First-principles data

According to DD-r2SCANH with spin-orbit coupling, orthorhombic ordered LuI0.5Br2.5 [F222] has a calculated band gap of 6.5 eV.
According to HSE, Dy6WO12 [P21/c] (remark: 4f levels left out) has a calculated band gap of 4.3 eV.
At the r²SCAN level, tetragonal NaCo2As2 [I4/mmm] shows a calculated band gap of 0.0 eV.
According to r2SCAN+D4, orthorhombic tungsten sulfide selenide (WSeS) [Pnnm] has a calculated band gap of 1.1 eV. Measurements on WSeS (P3m1) find an optical gap of 1.89 eV (film, 1 layer, 4 K, reflectance contrast and photoluminescence).
At the HSE level, Ga6O3N4 [Imm2] shows a calculated band gap of 3.1 eV.
At the HSE06 with spin-orbit coupling level, anatase-type zirconium oxide shows a calculated band gap of 5.5 eV. Measurements on ZrO2 (phase not stated) find a band gap of 5.8 eV (indirect).
According to HSE, monoclinic Cs2CuCdInS4 [Cc] has a calculated band gap of 2.5 eV.
According to PBE0, rhombohedral Ca2Ti3O8 [R-3m] has a calculated band gap of 4.8 eV.
At the r²SCAN level, c-boron monoarsenide shows a calculated band gap of 1.4 eV. Experiment gives it a band gap of 1.8 eV (approximate value).
According to HSE, monoclinic KInSb4 [C2] has a calculated band gap of 1.5 eV.
According to r²SCAN, triclinic Ga11Ti2V11O48 [P1] has a calculated band gap of 2.1 eV.
According to HSE, CaTaSi4C2N5 [Cmc21] has a calculated band gap of 2.2 eV.
According to r²SCAN, monoclinic Rb3Ca2VW2O12 [C2/c] has a calculated band gap of 4.3 eV.
At the r2SCAN+U level, CdMn7In16O32 [C2] shows a calculated band gap of 0.1 eV.
According to HSE, monoclinic PtGeO4 [P2/m] has a calculated band gap of 1.4 eV.
According to HSE, orthorhombic KInBi3P [Pnma] (remark: without spin-orbit coupling) has a calculated band gap of 0.2 eV.
At the HSE level, monoclinic KTlCdSe3 [Cc] shows a calculated band gap of 1.6 eV.
At the HSE level, monoclinic LiSbP2O7 [C2] shows a calculated band gap of 4.5 eV.
At the r2SCAN+rVV10 level, trigonal NaLi2YP2 [P-3m1] shows a calculated band gap of 0.8 eV.
At the r2SCANh level, YCu3O3 [Im-3] shows a calculated band gap of 2.2 eV.
According to r²SCAN, cubic AgSe [F-43m] has a calculated band gap of 0.0 eV.
At the HSE level, orthorhombic Rb2BaGeTe4 [P212121] shows a calculated band gap of 1.9 eV.
At the HSE level, orthorhombic MgAl3SiP5 [C2221] shows a calculated band gap of 2.2 eV.
According to r2SCAN+rVV10, Zr(SeO3)2 [P21] has a calculated band gap of 4.6 eV.